With HSE, we obtain for Ti2NbPt (Fm-3m) (remark: without LO-TO splitting) an ω_max(Γ) of 237 cm-1.

With MS0, we obtain for FeF4 (Cmmm) (-0.75% [100] uniaxial strain) (remark: not the ground state) a net magnetic moment μ of 0.00 Bohr magnetons per atom.

With PET-OMat-S (machine-learned potential), we obtain for TiCoGe (P63/mmc) (fixed MnCoGe cell) (remark: without LO-TO splitting) an ω_max(Γ) of 394 cm-1.

With GGA-PBEsol, we obtain for GeSi2 (I41/amd) (-1% [100] uniaxial strain) a lowest q = 0 optical phonon frequency ν_opt (minus sign if imaginary) of 92.16 cm-1, a directionally averaged lattice thermal conductivity κL at 300 K of 55.61 W m-1 K-1, a κL (⊥ c, 300 K) of 61.85 W m-1 K-1 and a mean phonon thermal conductivity κph at 300 K, excluding phonon-isotope scattering of 63.63 W m-1 K-1.

Calculations on CoSi2 (I4/mcm) (external pressure of 3 GPa) with HSE yield a lowest q = 0 optical phonon frequency ν_opt (minus sign if imaginary) of 202.6 cm-1.

Calculations on ordered AlP0.5Sb0.5 (R3m) with r²SCAN yield a crystallographic density Dx of 3.467 g/cm^3, an avg. NN distance rNN of 2.453 angstrom, an a-axis length of 4.113 angstrom, a c-axis length of 20.27 angstrom and an average distance from the Al site to its 4 nearest neighbors of 2.528 angstrom.

With LDA, we obtain for CrIr3 (P2/m) (remark: not the ground state; doubtful: it includes the strain energy of another functional's geometry) a formation enthalpy of -0.07 eV/atom.

With r²SCAN, we obtain for In3B2P3As2 (Imm2) a V/N of 20.4 Å³ per atom.

Calculations on NaMgAsO4 (I-4) with HISS yield a calculated minimum direct energy gap of 7.092 eV.

With rVV10, we obtain for Nb2AgCl12 (P-1) a Voigt–Reuss–Hill shear modulus of 9.52 GPa, a Hill-averaged Young's modulus of 24.50 GPa, a highest zone-center phonon frequency of the computed cell of 388.7 cm-1 and a νH of 0.286.

With GAM, we obtain for MgPb3O4 (P-43m) (remark: doubtful: the cell is unstable against strain in DFT) a stiffness matrix element C11 of 82.33 GPa, a stiffness matrix element C12 of 59.29 GPa and a stiffness matrix element C44 of -24.27 GPa.

With optB88-vdW, we obtain for β-Sn (I41/amd) an average DOS within approximately ±0.2 eV of the Fermi level of 0.510 states/eV per atom and a mean Fermi speed of 12.02 10⁵ m/s.

Calculations on NaCl-type GaTe (+2.25% isotropic strain within the (001) plane) with PET-MAD-S 1.6 (machine-learned potential) yield a V/N of 25.9 Å³ per atom. As measured, unstrained GaTe (C2/m) has a volume of 29.94 Å³/atom (diffraction).

With GGA-PBEsol, we obtain for ScGaAl2N4 (Pm) (-1% biaxial strain in the (100) plane) a strain energy of 2.471 meV per atom and a mean in-plane normal stress in the tension-positive convention of -3.415 GPa.

With HSE, we obtain for Y6Al2C (Fm-3m) a calculated band gap of 0.00 eV.

Calculations on SrAg5Cd (I-4m2) (fixed SrAg5In cell) with HSE12s yield an average DOS within approximately ±0.2 eV of the Fermi level of 0.391 states/eV per atom.